formula & symmetry & case & functional & remark & highest Γ-point phonon frequency [cm^-1] & observed \\
\hline
HfNb3Si2C6 & P3m1 & - & DFT (r2SCAN) & without LO-TO splitting & 725 & - \\
NbTe$_2$ & R3m, #160 & - & rVV10 & without LO-TO splitting & 224 & NbTe2 (monoclinic distorted 1T, C2/m): highest zone-centre phonon = 254.1 cm⁻¹ (Raman spectroscopy) \\
ZrIn$_3$ & I4/mmm, #139 & (001) biaxial strain, ε = -1.2% & DFT (r2SCAN) & without LO-TO splitting & 196 & - \\
Cs$_2$TeSOF$_4$ & Cm, #8 & - & SevenNet-l3i5+D3(BJ) (machine-learned potential) & without LO-TO splitting & 814 & - \\